Simulation summary

| Formula | Space group | System | Method | Theoretical E_g [eV] | observed |
|---|---|---|---|---|---|
| AgSrAs | P63/mmc | (11-20) face, d_slab = 8.9 Å | DFT (PBE) | 0.23 | - |
| sphalerite ZnTe | - | (110) face, d_slab = 19.3 Å | HSE06@PBE | 2.45 | bulk ZnTe (F-43m): band gap = 2.39 eV (2 K) |
| ordered InSe0.5S0.5 | R3m | 2D sheet, 2-layer slab | r²SCAN+D3(BJ) | 1.57 | - |
| Zn2AsI | P3m1 | (11-20) face, d_slab = 8.3 Å | DFT (PBEsol) | 1.57 | - |
| Janus SnSSe | P3m1 | - | PBE+D3(BJ) | 0.69 | SnSSe (alloy, P-3m1): band gap = 1.59 eV (nanostructure, diffuse reflectance) |
| pseudobrookite-type Ti2MgO5 | - | - | WC | 2.68 | band gap = 3.4 eV (pseudobrookite) |
| wurtzite HgSe | - | (11-20) face, d_slab = 4.3 Å | HSE06 hybrid DFT | 2.20 | bulk HgSe (F-43m): band gap = 0.0 eV (zero-gap material) |
| wurtzite InP | P63mc | (10-10) face, d_slab = 3.6 Å | DFT (PBEsol) | 1.75 | InP (P63mc): band gap = 1.42 eV (nanostructure, 300 K, photoluminescence) |
| ordered Cs0.5Rb0.5Cl | P-3m1 | (10-10) face, d_slab = 8.0 Å | HSE06@PBE | 5.79 | - |
| Mg3ZnO4 | Pm-3m | - | HSE06 hybrid DFT | 3.97 | - |
| MgCdTe2 | P3m1 | (11-20) surface, 4.6 Å film | HSE06@PBE | 3.25 | - |
| GdYN2 | P4/mmm | (110) surface, 9.8 Å film | DFT (PBEsol) | 0.00 | - |